How well do first-principles methods describe alpha-quartz-type GaAsO4?

### C44
| source | value | notes |
|---|---|---|
| rev-vdW-DF2 | 26 GPa | calculated |
| vdW-DF-cx | 26 GPa | calculated |
| DFT (PBEsol) | 26.1 GPa | calculated |
| optB86b-vdW | 26 GPa | calculated |
| DFT (r2SCAN) | 28.4 GPa | calculated |
| DFT (PBE) | 28.1 GPa | calculated |
| r2SCAN+rVV10 | 27.3 GPa | calculated |
| revPBE | 30.1 GPa | calculated |
| MS2 | 26.8 GPa | calculated |
| optB88-vdW | 25.7 GPa | calculated |
| hybrid DFT (HSE06) | 30.9 GPa | calculated |
| DFT-LDA | 24.3 GPa | calculated |
| SCAN | 27.5 GPa | calculated |
| PBE0 | 31 GPa | calculated |
| measured | 30.7 GPa | single crystal, Brillouin spectroscopy |

### C33
| source | value | notes |
|---|---|---|
| DFT-LDA | 102 GPa | calculated |
| HSE06+D3 | 101 GPa | calculated |
| vdW-DF-cx | 96.9 GPa | calculated |
| revPBE | 79.4 GPa | calculated |
| r2SCANh | 99.4 GPa | calculated |
| PBE0 | 87.9 GPa | calculated |
| DFT (PBE) | 84.1 GPa | calculated |
| BLYP | 77.3 GPa | calculated |
| DFT (r2SCAN) | 98.6 GPa | calculated |
| DFT (PBEsol) | 90.4 GPa | calculated |
| rVV10 | 96.5 GPa | calculated |
| optB88-vdW | 98.9 GPa | calculated |
| vdW-DF3-opt2 | 97.1 GPa | calculated |
| hybrid DFT (HSE06) | 87.7 GPa | calculated |
| measured | 103.5 GPa | single crystal, Brillouin spectroscopy |

### Density
| source | value | notes |
|---|---|---|
| r2SCANh | 4.21 g/cm³ | calculated |
| DFT (r2SCAN) | 4.2 g/cm³ | calculated |
| r2SCAN+rVV10 | 4.34 g/cm³ | calculated |
| DFT (PBEsol) | 4.169 g/cm³ | calculated |
| measured | 4.2 g/cm³ | hexagonal |

### Volume
| source | value | notes |
|---|---|---|
| DFT-LDA | 13.03 Å³/atom | calculated |
| revPBE+D3 | 13.77 Å³/atom | calculated |
| DFT (PBEsol) | 13.83 Å³/atom | calculated |
| B3LYP | 14.81 Å³/atom | calculated |
| RPBE | 15.45 Å³/atom | calculated |
| r2SCAN+D3 | 13.44 Å³/atom | calculated |
| r2SCANh | 13.73 Å³/atom | calculated |
| hybrid DFT (HSE06) | 14.32 Å³/atom | calculated |
| PET-MAD-S 1.6 (machine-learned potential) | 13.75 Å³/atom | calculated |
| DFT (r2SCAN) | 13.75 Å³/atom | calculated |
| PBE0 | 14.29 Å³/atom | calculated |
| DFT (PBE) | 14.64 Å³/atom | calculated |
| r2SCAN0 | 13.72 Å³/atom | calculated |
| MS2 | 13.77 Å³/atom | calculated |
| measured | 13.61 Å³/atom | 173 K, diffraction |
| measured | 13.63 Å³/atom | 293 K, diffraction |

### C12
| source | value | notes |
|---|---|---|
| DFT (PBEsol) | 20.3 GPa | calculated |
| BLYP | 18.1 GPa | calculated |
| PBE+D3 | 22.1 GPa | calculated |
| DFT (r2SCAN) | 22.4 GPa | calculated |
| BEEF-vdW | 20.7 GPa | calculated |
| hybrid DFT (HSE06) | 18.3 GPa | calculated |
| r2SCAN+D3 | 24.2 GPa | calculated |
| vdW-DF2 | 22.9 GPa | calculated |
| r2SCANh | 21.9 GPa | calculated |
| PBE0 | 18.2 GPa | calculated |
| DFT-LDA | 24.7 GPa | calculated |
| DFT (PBE) | 19.3 GPa | calculated |
| B3LYP | 17.5 GPa | calculated |
| RPBE | 17.5 GPa | calculated |
| measured | 21.1 GPa | single crystal, Brillouin spectroscopy |